crystal, symmetry, system, theory, remark, result, expt.
PdCoSi2, P2_1, under biaxial strain of +1.6% in the (001) plane, PET-OMat-S (machine-learned potential), -, volume 12.7 Å³/atom, -
Al3In2CuO8, Cm, under biaxial strain of -0.8% in the (001) plane, MACE-MPA-0 (machine-learned potential), -, volume 11.3 Å³/atom, -
cubic PbHfO3, Pm-3m, -, DFT-LDA, -, calculated band gap 2.28 eV, "PbHfO3 (perovskite, Pbam): band gap = 3.4 eV (optical measurement)"
NiCoSrBaO5, Pmmm, -, PBE+U, "doubtful: the run may have ended in a false, metastable or unconverged electronic or spin state", density of states within about 0.2 eV of the Fermi level 0.492 states/eV per atom; spin polarisation near the Fermi level -88.69 %; largest spin moment on one atom 3.127 μB, -
Ta2ScYO8, P2, under uniaxial strain of +1.6% in the [010] direction, DFT (PBEsol), -, volume 12.2 Å³/atom, -
YLuO3, P3m1, -, AM05, -, calculated band gap 4.21 eV, -
VCrS4, P2/m, under biaxial strain of +2% in the (001) plane, DFT (PBE), -, net moment 0.33 μB/atom, -
Ti4CN3, Pm-3m, -, DFT (PBE), -, energy of formation -1.55 eV/atom, -
ordered AlSe0.5S0.5, P-6m2, pressurized to 1 GPa, PBE+D3(BJ), -, static permittivity 8.6, -
ordered CuIn0.5Ga0.5O2, P-3m1, -, GW (G0W0@PBE), -, calculated band gap 1.43 eV, -
ordered KTa0.5Nb0.5O3, Fm-3m, -, DFT (PBE), -, volume 13.0 Å³/atom, -
LaSiGeTaO8, I-4m2, -, r2SCAN meta-GGA, doubtful, mean electron mass 2.34 m_e, -
SnSSe, P3m1, "P3m1-type order, 40% pairs of dissimilar atoms", DFT-LDA, doubtful: it includes the strain energy of another functional's geometry, energy of formation -0.40 eV/atom, -
NaCdNiF6, P-31c, -, PBE+U, -, energy of formation -2.37 eV/atom, -
TiTaSi2, R-3m, -, DFT (PBE), without LO-TO splitting, top optical phonon 380 cm-1, -
CuGdBaSe3, Cmcm, -, PBE+U, -, "calculated gap between filled and empty bands at the mesh's k-points, which can be wider than the band gap (0 if under 0.1 eV) 0.87 eV", -
ordered Sn0.5Ge0.5, C2/m, under biaxial strain of +4.5% in the (010) plane, PET-OMat-S (machine-learned potential), -, volume 24.1 Å³/atom, -
Mo5Ge3, I4/mcm, -, DFT (PBE), -, lattice constant a 9.887 Å; lattice constant c 4.991 Å; density 9.497 g/cm³; mean distance to the nearest neighbour 2.570 Å, "a = 9.837, c = 4.973 Å (W5Si3 type)"
Fe4NiMgO8, R3m, under biaxial strain of -0.8% in the (0001) plane, MACE-MPA-0 (machine-learned potential), not the ground state, volume 11.1 Å³/atom, -
HfTaSe4, P-6m2, -, LAK, -, density of states within about 0.2 eV of the Fermi level 0.400 states/eV per atom, -
In2KCAs, P4mm, -, DFT (PBEsol), -, energy of formation 0.45 eV/atom, -
HgCd2STe2, P3m1, -, Stillinger-Weber (force field), without LO-TO splitting, top optical phonon 340 cm-1, -
GeSn2N4, P21/m, -, HSE06 hybrid DFT, -, calculated smallest direct gap 1.647 eV, -
AlSc2N3, Immm, sheared by +6.75% between the [001] and [100] axes, DFT (PBEsol), without LO-TO splitting, top optical phonon 676 cm-1, -
CsSn2Cl5, I4/mcm, -1% biaxial strain in the (001) plane, DFT (PBE), -, volume 32.5 Å³/atom, unstrained CsSn2Cl5 (I4/mcm): volume = 30.91 Å³/atom (diffraction)
HfWS2Se2, P3m1, at 0.5 GPa, PBE+D3(BJ), -, volume 20.3 Å³/atom, -
zinc-blende GaAs, -, under biaxial strain of +2% in the (110) plane, CHGNet 0.3.0 (machine-learned potential), -, volume 24.3 Å³/atom, unstrained GaAs (F-43m): volume = 22.59 Å³/atom (diffraction)
thortveitite-type Mg2As2O7, -, under biaxial strain of +3% in the (010) plane, PET-OMat-S (machine-learned potential), -, "energy relative to the unstrained cell 11.39 meV/atom; mean in-plane stress, positive in tension 4.875 GPa", -
Y2InSc2N5, R-3m, -, DFT (PBEsol), -, calculated smallest direct gap 1.151 eV, -
orthorhombic VCrO4, Cmcm, "+2.4% (010) biaxial strain, out-of-plane dimension fixed", PET-OMat-S (machine-learned potential), not the ground state, "energy relative to the unstrained cell 11.06 meV/atom; mean in-plane stress, positive in tension 5.743 GPa", -
SiGe, P-6m2, "-1.5% biaxial strain in the (10-10) plane, other dimensions held", Tersoff (force field), without LO-TO splitting, top optical phonon 526 cm-1, "Si0.5Ge0.5 (diamond-type random alloy, Fd-3m): highest zone-centre phonon = 490 cm⁻¹ (film, 300 K, Raman scattering)"
NbW2S5Se, -, "sheet, -1.5% uniaxial strain along a shortest lattice vector", rev-vdW-DF2, doubtful, work function 5.81 eV, -